Calculated properties

Formula & Symmetry & System & Theory & Remark & Result & experiment \\
\hline
calcium peroxide & I4/mmm & - & r2SCAN & - & D_calc 3.33 g/cm3; signed distance to the hull of all other phases (positive above) 76 meV atom⁻¹; crystal binding energy relative to isolated atoms 4.67 eV per atom & density 3.23 g/cm³ \\
gadolinium chromate(V) & I4_1/amd & - & r2SCAN+U & - & calculated direct gap Eg^dir 0.61 eV & - \\
OsN4F3 & Cc & - & r2SCAN & - & calculated band gap 0.49 eV & - \\
CoPtBe2 & Fm-3m & - & r2SCAN & - & D_calc 11.23 g/cm3; signed distance to the hull of all other phases (positive above) -50 meV atom⁻¹; crystal binding energy relative to isolated atoms 5.06 eV per atom; density of states at the Fermi level 0.22 per eV per atom & - \\
RbMgBi & P4/nmm & - & PBE & - & net magnetic moment μ 0.00 Bohr magnetons per atom & - \\
SnGaIrEu & Cmc2_1 & - & LDA & - & net magnetic moment μ 1.72 Bohr magnetons per atom & - \\
Sn2NbTi3Mg2 & Pmm2 & - & r2SCAN & - & ΔEf -0.17 eV per atom & - \\
HgSc3N & Pm-3m & - & r2SCAN & - & net magnetic moment μ 0.00 Bohr magnetons per atom & - \\
BaHgAl & Pnma & - & LDA & - & atomic volume 26.0 A^3/atom & - \\
AlPdTh & P-62m & - & r2SCAN & - & atomic volume 21.4 A^3/atom & - \\
BePt2I & P4/nmm & - & r2SCAN+rVV10 & - & atomic volume 18.7 A^3/atom & - \\
IrSeBr & C2/m & - & HSE06 & - & calculated band gap 1.77 eV & - \\
sodium tetrafluoroferrate & P2_12_12 & - & r2SCAN+U & - & atomic volume 12.5 A^3/atom & NaFeF4 (P21/c): volume 12.99 Å³/atom (diffraction) \\
palladium chloride & C2/m & - & G0W0 with spin-orbit coupling & - & calculated band gap 2.49 eV & - \\
Co2Be7Si2 & Pm & - & r2SCAN & - & ΔEf -0.14 eV per atom & - \\
SnFe3 & Pm-3m & - & r2SCAN & - & net magnetic moment μ 1.98 Bohr magnetons per atom & SnFe3 (P63/mmc): net moment 1.7 μB/atom (at 2 K, by SQUID magnetometry, on a single crystal) \\
MnAlVO4 & Imma & - & r2SCAN+U & - & net magnetic moment μ 0.00 Bohr magnetons per atom & - \\
MgNa2GeS4 & Pc & - & r2SCAN & - & ΔEf -1.15 eV per atom & - \\
Ba2SmInSe5 & Cmc21 & - & r2SCAN+rVV10 & - & D_calc 5.73 g/cm3; signed distance to the hull of all other phases (positive above) -11 meV atom⁻¹ & - \\
magnesium aluminate spinel & - & - & r2SCANh & - & ΔEf -3.28 eV per atom & formation enthalpy -2315 kJ/mol (cubic) \\
ScHg2Tl3O3 & P2_1/m & - & r2SCAN+rVV10 & - & net magnetic moment μ 0.00 Bohr magnetons per atom & - \\
CaSrI4 & P2/m & - & HSE06 & - & calculated band gap 4.51 eV & - \\
SnPbAg4Te4 & P4mm & - & HSEsol & - & ΔEf -0.20 eV per atom & - \\
LiAlO2 & P3121 & - & r2SCAN & - & net magnetic moment μ 0.00 Bohr magnetons per atom & - \\
CoNi2K2F9 & P3m1 & transition: Néel & r2SCAN+U linear response & - & mean-field Néel temperature T_N from linear-response theory 399 K; Curie-Weiss temperature from linear response -347 K; linear-response magnon bandwidth W 106 meV; spin-wave velocity (linear response) 25.2 km s⁻¹ & - \\
SnAl2O5 & C2/c & - & r2SCAN & - & shear modulus of elasticity 121 GPa; Young's modulus 306 GPa & - \\
Ti2CN4 & P-3m1 & - & HSE06 & - & calculated direct gap Eg^dir 2.63 eV & - \\
SnCdAg2Te4 & I4/mmm & spin polarisation off & r2SCAN+rVV10 & - & D_calc 7.45 g/cm3; crystal binding energy relative to isolated atoms 2.82 eV per atom; density of states at the Fermi level 0.445 per eV per atom & - \\
Mg2ScSi2 & P4/mbm & - & PBE & - & D_calc 2.53 g/cm3; signed distance to the hull of all other phases (positive above) 225 meV atom⁻¹; crystal binding energy relative to isolated atoms 3.45 eV per atom; density of states at the Fermi level 0.49 per eV per atom & - \\
MnMgS2 & R-3m & - & r2SCAN & - & ΔEf -1.36 eV per atom & - \\
MnIrC3N3 & Cmcm & - & r2SCAN & - & calculated band gap 0.00 eV & - \\
FeMnAcSrO6 & F-43m & - & r2SCAN & the magnetic order is undecided & maximum local magnetic moment 3.78 Bohr magnetons; magnetization 0.79 T; FM stabilisation energy against the most favourable competing order 1 meV per magnetic atom & - \\